Calculated properties

formula; symmetry; case; experimental value; method; result
Sr3Hg2H4; I4/mmm, #139; (103) facet; -; r2SCAN meta-GGA; surface formation energy 0.5 J m⁻²
As2TeS2; P21, #4; -; -; r²SCAN+rVV10; "shear modulus μ 11 GPa; elastic modulus 28 GPa"
Sc3Se2S2; C2/m; -; -; r²SCAN+rVV10; "intraband plasma frequency for a-axis polarisation 2.97 eV; ħω_p,b 3.38 eV; plasma frequency ω_p along c 3.04 eV; plasma frequency maximized over polarization directions 3.38 eV"
Sb4TeSe5; P21, #4; -; -; r²SCAN+rVV10; enthalpy of formation -0.2 eV per atom
InS; P63/mmc; -; InS (Pnnm): volume = 23.29 Å³/atom (diffraction); r²SCAN+rVV10; V/N 26 Å^3/atom
Ca3Cu2Zn2P4; P-3m1, #164; temperature: 300, bands: hse06, carriers: electrons, doping: 19; -; r²SCAN's bands fitted to HSE06's (with spin-orbit coupling); E_CBM − E_VBM of the bands used (HSE06+SOC) 0.64 eV
PbBi6O12; P-1, #2; (001) facet; -; r2SCAN meta-GGA; valence band maximum below the vacuum level 5.1 eV
HfCo3; R-3m, #166; -; -; r2SCAN meta-GGA; enthalpy of formation -0.2 eV per atom
Mg6PN3; Ia-3, #206; -; -; r2SCAN meta-GGA; magnetic moment 0.0 Bohr magnetons per atom
YbNiSi2; Cmcm, #63; (100) facet, non-spin-polarized; -; r2SCAN meta-GGA; surface formation energy 1.6 J m⁻²
Al2BiSb2; P3m1, #156; -; -; r2SCAN meta-GGA; "ρ_calc 5.43 g cm⁻³; energy above the lowest-energy combination of other phases 28 meV per atom; energy of cohesion 3.10 eV per atom; electronic DOS g(E_F) 0.09 per eV per atom"
ZrCuPS; P3m1, #156; -; -; HSE06, on the structure from r²SCAN, of the electrons alone, at long wavelengths; "HSE06 birefringence 0.589; refractive index from the HSE06 hybrid functional 3.796"
Co4Ni3Cu; P-6m2, #187; -; -; phonons alone in PBEsol, with the spins held in order, at 300 K; "resistivity due to electron-phonon scattering at room temperature 2.88 uOhm cm; electron mean free path due to electron-phonon scattering at room temperature 50.6 nm"
zinc silicon nitride; I-42d, #122; temperature: 300, mass of: Si, mass: 72.6; -; Boltzmann equation in r²SCAN, with Si's mass set to 72.6; "wave-like tunneling fraction of the lattice thermal conductivity at room temperature from the Boltzmann transport equation in r2SCAN with the mass of one element altered 0.36 %; relative weight of four-phonon processes in the scattering of heat-conducting phonons at room temperature after changing the mass of one atomic species (r2SCAN Boltzmann transport) 3.2 %; phonon mean free path at 50% cumulative lattice thermal conductivity at room temperature (BTE, r2SCAN, one element's mass changed) 324.3 nm; κ_ph,a (300 K, r2SCAN BTE, modified mass for one atomic species) 60.33 W m-1 K-1; b-axis lattice thermal conductivity at room temperature (BTE, r2SCAN) with the atomic mass of one element changed 60.33 W m-1 K-1; r²SCAN Boltzmann transport lattice thermal conductivity κ_lat along c at room temperature with an artificial mass for one element 70.01 W m-1 K-1"
magnesium tetraboride; Pnma, #62; -; density = 2.495 g/cm³ (pycnometry); HSE06 hybrid DFT; "calculated smallest direct band-gap energy E_g,dir 1.16 eV; ρ_calc 2.54 g cm⁻³; energy above the lowest-energy combination of other phases -13 meV per atom"
Cu2CmBS4; P3121; -; -; r2SCAN meta-GGA; enthalpy of formation -1.0 eV per atom